{"compound": "LiAlS2", "space_group": "#122", "method": "HSE", "net magnetization [μB per atom]": 0.00}
{"compound": "LiSbS2", "space_group": "#227", "method": "r²SCAN+rVV10", "formation energy from the elements [eV atom⁻¹]": -0.74}
{"compound": "LuFe2Ge2", "space_group": "#139", "method": "r²SCAN", "rms Fermi velocity [10⁵ m/s]": 5.66}
{"compound": "SrCaIBr3", "space_group": "#4", "method": "r²SCAN+rVV10", "d_h [pC/N]": 16.1, "minimum principal strain per unit electric field along the polar axis [pC/N]": -4.4, "largest shear piezoelectric strain constant [pC/N]": 15.2, "max. thickness-shear k² [%]": 3.1}
{"compound": "CsInSiF6", "space_group": "P3m1", "method": "r²SCAN+rVV10", "mass per unit volume [g/cm3]": 4.31, "E_hull (compound itself excluded from the hull) [meV atom⁻¹]": 10, "atomisation energy per atom [eV atom⁻¹]": 4.62}
{"compound": "Li7CaCuAl", "space_group": "#160", "method": "a learned potential, which relaxed it where DFT didn't", "MLFF-relaxed volume [Å^3/atom]": 19.41, "formation energy (MLIP relaxation, no DFT) [eV atom⁻¹]": -0.017, "ML-potential energy above competing phases at the potential's own optimised structure [meV atom⁻¹]": 62}
{"compound": "Nb3TeCl7", "space_group": "#164", "method": "r²SCAN+rVV10", "net magnetization [μB per atom]": 0.00}
{"compound": "Rb2SnGeO3", "space_group": "#160", "method": "HSE", "volume [Å^3/atom]": 22.3}
{"compound": "cubic perovskite BaNbO3", "method": "r²SCANh", "mass per unit volume [g/cm3]": 6.76}
{"compound": "Cd(OH)2", "space_group": "Cm", "method": "the Bethe-Salpeter equation (on r²SCAN's bands)", "S_1 exciton binding energy (BSE) [eV]": 0.435, "E(S_1) − E(T_1) [meV]": 39.6}
{"compound": "W3Mn3C", "space_group": "#227", "method": "r²SCAN, from the Fermi surface", "mean intraband plasma frequency [eV]": 1.91}
{"compound": "LaYS3", "space_group": "#62", "method": "r²SCAN", "calculated band gap E_g [eV]": 2.67, "experiment": "LaYS3 (P21/m): band gap 2.0 eV (at an unstated temperature)"}
{"compound": "Li4BaP2", "space_group": "R-3m", "method": "r²SCAN", "volume [Å^3/atom]": 19.2}
{"compound": "NiGa2", "space_group": "Fm-3m", "method": "GGA-PBE", "calculated band gap E_g [eV]": 0.00}
{"compound": "NaBiSn2Te4", "space_group": "#12", "method": "r²SCAN", "calculated lowest direct bandgap [eV]": 0.68}
{"compound": "cubic SrSnO3", "space_group": "Pm-3m", "method": "DD-r²SCANH with spin-orbit coupling", "difference between the lowest direct and fundamental band gaps (E_dir − E_g) in DD-r2SCANH [eV]": 0.80}